First-principles data

At the PET-OMat-S (machine-learned potential) level, the calcium zirconium selenide Ca$_{6}$ZrSe$_{8}$ [Fm$\bar{3}$m, No. 225] (-2.4% (111) biaxial strain) shows an energy relative to the unstrained structure of 8.331 meV atom⁻¹ and an average in-plane stress (tensile positive) of -2.069 GPa.
At the HSEsol level, Al$_{5}$AsSb$_{4}$ [Imm2, No. 44] shows a calculated E$_{g}$^dir of 1.522 eV.
At the HSE06 level, intermetallic VNi$_{2}$Ag [P4/mmm, No. 123] shows a bulk modulus B$_{0}$ of 164 GPa.
At the PBEsol level, W3TiC4 [Cmmm] shows an atomic volume of 10 Å³ per atom.
At the r2SCAN+D3(BJ)-ATM level, the scandium silver fluoride ScAgF$_{4}$ [P4/mmm, No. 123] shows a calculated E$_{g}$ of 3.1 eV.
According to OFR2, Hf$_{2}$CSn MAX phase [P6$_{3}$/mmc, No. 194] (under +6.75% shear between [1$\bar{1}$00] and [0001]) has a calculated E$_{g}$ of 0.0 eV.
According to SOGGA11, silver orthothiophosphate [P$\bar{4}$3m, No. 215] (+1% (111) biaxial strain) has a calculated E$_{g}$ of 0.9 eV. In experiments on unstrained Ag3PS4 (Pmn21), the optical gap is 2.43 eV (at room temperature, by diffuse reflectance).
According to PET-OMat-S (machine-learned potential), Ta3Pt2 [Fmmm] has a highest Γ-point phonon frequency of the simulation cell of 175.5 1/cm.